DFT results

Calculations on HgTl3Se2 (C2/m) with r2SCAN+rVV10 yield a formation energy of -0.32 eV/atom.

Calculations on copper selenite (Pbca) with r2SCAN+U yield a volume of 12.9 Å³/atom. When CuSeO3 (P-1) is measured, the volume is 13.20 Å³/atom (diffraction).